formula & symmetry & system & method & remark & result & experiment \\
\hline
ZrFeCo4 & F-43m & - & MACE-MPA-0 (machine-learned potential) & - & bulk modulus 193 GPa & - \\
WVSi₄ & #129 & - & DFT (PBEsol) & - & phonon-limited resistivity at 300 K 17.7 μΩ cm & - \\
ordered In₀.₇₅Ga₀.₂₅P₀.₅Sb₀.₅ & #160 & ε_biax = +1.2% in the (0001) plane & DFT (PBEsol) & - & volume 28.8 Å³/atom & - \\
HfSiO₄ & #186 & - & DFT (PBEsol) & without LO-TO splitting & top optical phonon 1117 cm-1 & HfSiO4 (I41/amd): highest zone-centre phonon 1018 cm⁻¹ (Raman spectroscopy) \\